According to PBEsol+D3, In2SbAsS6 (Pmn2_1) has a calculated minimum direct band gap of 1.261 eV.
According to RS-DDH, InCaP (P3m1) has a calculated minimum direct band gap of 1.401 eV.
According to hybrid DFT (HSE06), SnCaTe2 (R-3m) has a calculated minimum direct band gap of 1.540 eV.
At the HSE06+D3(BJ) level, Sn2SrN2 (R-3m) shows a calculated minimum direct band gap of 1.625 eV.
At the r2SCAN+D3(BJ)-ATM level, calcium nitride (P-3m1) ((10-10) in-plane biaxial strain of -1.2%) shows a calculated minimum direct band gap of 2.595 eV. In experiments on unstrained Ca3N2 (α, anti-bixbyite, Ia-3), the band gap is 1.55 eV.
According to TPSSh, ordered Cd0.8Hg0.2Te (R3m) has a calculated minimum direct band gap of 0.913 eV. Experimentally, Cd0.8Hg0.2Te (alloy, F-43m) has a band gap of 1.05 eV (300 K, optical transmission).
According to DD-RSH-CAM, Ga4Se3S5 (P1) (-1.2% biaxial strain in the (001) plane) has a calculated minimum direct band gap of 2.236 eV.
According to LAK, TiAuIn (F-43m) has a calculated minimum direct band gap of 1.071 eV.
According to DFT (PBEsol), Fr2NaBiH2F4 (I4/mmm) has a calculated minimum direct band gap of 2.243 eV.
According to r2SCAN+D4, GaCs2Cl5 (I4mm) has a calculated minimum direct band gap of 4.048 eV.
According to r2SCAN+rVV10, Ta2SrBa3O9 (P-3m1) has a calculated minimum direct band gap of 4.087 eV.
At the DFT (r2SCAN) level, KHCl2 (C2/c) shows a calculated minimum direct band gap of 6.337 eV.
According to HSEsol, AlB2P2As (I-4m2) (+2% biaxial strain in (001), no Poisson relaxation) has a calculated minimum direct band gap of 1.416 eV.
At the hybrid DFT (HSE06) level, wolframite-type InVO4 (P2/c) (+1.5% biaxial strain in the (100) plane, other dimensions held) shows a calculated minimum direct band gap of 2.952 eV.
At the rVV10 level, 2H beta-gallium selenide shows a calculated minimum direct band gap of 0.231 eV. Experimentally, GaSe (P63/mmc) has a smallest direct gap of 1.97 eV (powder, diffuse reflectance).
According to TPSSh, V2PdO6 (C2/m) has a calculated minimum direct band gap of 2.336 eV.